Computed values

With PBE, we obtain for the (112̄0) surface of MoRu (P6̄m2, no. 187) (slab thickness = 4.2 Å) a surface energy of 2.62 J/m². Calculations on a neutral gallium-site vacancy (site 3 of 3) in Ga₃Al₃P₅As (P3m1, no. 156) (periodic cell with 36 atoms) with PBEsol (remark: doubtful) yield a total spin magnetic moment of the cell of 0.011 μB and a max. atomic spin moment ms of 0.001 μB. Calculations on a 2D sheet of tungstenite (WS₂) (P6₃/mmc, no. 194) (3 monolayers) with HSE06@PBE yield an ionization potential of 5.41 eV. As measured, WS2 (R3m) has an ionisation energy of 5.74 eV (film, 1 layer). Calculations on a sheet of SnSb2Te4 (R-3m) (2 layers) with LDA yield a conduction band minimum below the vacuum level of 4.53 eV. With PBEsol, we obtain for the (100) surface of TiSe (Pnma, no. 62) (slab thickness = 16.0 Å) (remark: doubtful: the cells may differ in a second way, such as a distortion that only some of them made, so their differences needn't come from the stated change) an avg. NN distance rNN of 2.530 Å, a geometric slab thickness excluding atomic radii of 15.67 Å and a minimum nearest-neighbour distance of 2.493 Å. Calculations on the (010) surface of Ga₃AlN₃P (Cm, no. 8) (slab thickness = 8.3 Å) with r²SCAN+rVV10 yield a computed energy gap of 1.61 eV. Calculations on a 2D sheet of HfTiS₂Se₂ (Pm, no. 6) (thickness 1 layer) with LDA (remark: doubtful: it includes the strain energy of another functional's geometry) yield a ΔEf of -1.40 eV per atom. Calculations on the (112̄0) surface of CoPdNi (P3m1, no. 156) (slab thickness = 5.3 Å) with r2SCAN yield a computed energy gap of 0.00 eV. Calculations on the (11-20) surface of Ga2AlSbAs2 (P3m1) (6.2 Å film) with PBEsol yield a surface energy of 0.64 J/m². With PBEsol+D3(BJ), we obtain for a 2D sheet of CdCl₂ (R3̄m, no. 166) (thickness 1 layer) a conduction band minimum below the vacuum level of 3.88 eV. With r2SCAN, we obtain for a 2D sheet of GeSSe (P2/m, no. 10) (thickness 1 layer) an ionization potential of 5.98 eV. With PBEsol, we obtain for Al₅Cu₂Ni₃ (C2/m, no. 12) an electronic DOS in a window of about ±0.4 eV centered on the Fermi energy of 0.333 states/eV per atom and an excess enthalpy over a mechanical mixture of C2/m AlCu and C2/m AlNi of -16.85 meV atom⁻¹.